DFT-r2SCAN gives Zr2FeRu (Fm-3m) a bulk modulus of 161 GPa. DFT-r2SCAN gives orthorhombic InNi4Sb (#63) a bulk modulus of 154 GPa. r2SCAN+rVV10 predicts that monoclinic Ag2Ge3Te4 (#12) has a bulk modulus of 36 GPa. DFT-r2SCAN predicts that CaAgZn (C2/m) has a bulk modulus of 53 GPa. DFT-r2SCAN predicts that tetragonal GaRhV2 (#139) has a bulk modulus of 201 GPa. DFT-r2SCAN gives Nb6FeGa2 (P-62m) a bulk modulus of 172 GPa. r2SCAN+rVV10 predicts that ZnIn2Se2S2 (C2) has a bulk modulus of 40 GPa. r2SCAN+rVV10 predicts that tetragonal In2FeTe4 (#82) has a bulk modulus of 30 GPa. DFT-r2SCAN gives rhombohedral InAg4P10 (#160) a bulk modulus of 68 GPa. DFT-r2SCAN gives monoclinic CuPdCa2 (#11) a bulk modulus of 46 GPa. r2SCAN+U predicts that TaMoO4 (I41md) has a bulk modulus of 241 GPa. DFT-r2SCAN gives Sc3MgGa2 (P4/mmm) a bulk modulus of 70 GPa. r2SCAN+U gives tetragonal MoInBa2O6 (#139) a bulk modulus of 155 GPa. DFT-r2SCAN predicts that triclinic Pt3Pd8Mg2 (#2) has a bulk modulus of 176 GPa. DFT-r2SCAN gives antiperovskite Lu3InN (Pm-3m) a bulk modulus of 104 GPa. DFT-r2SCAN gives rhombohedral Al3VSc2 (#166) a bulk modulus of 95 GPa. DFT-r2SCAN predicts that MnIr5 (Cm) has a bulk modulus of 307 GPa. DFT-r2SCAN predicts that orthorhombic IrRhY (#74) has a bulk modulus of 191 GPa. DFT-r2SCAN gives AgAlCr4S8 (F-43m) a bulk modulus of 92 GPa. DFT-r2SCAN predicts that tetragonal Al2Cu2La (#139) has a bulk modulus of 90 GPa. DFT-r2SCAN gives orthorhombic Ga5Ni4La2 (#69) a bulk modulus of 106 GPa. DFT-r2SCAN gives orthorhombic CuLuB5O10 (#72) a bulk modulus of 139 GPa. r2SCAN+U predicts that monoclinic CoZnNa2F6 (#14) has a bulk modulus of 78 GPa. r2SCAN+rVV10 predicts that cubic PbCsI3 has a bulk modulus of 18 GPa. In the lab, PbCsI3 (Pnma) shows a bulk modulus of 14 GPa (powder, synchrotron XRD in a diamond anvil cell).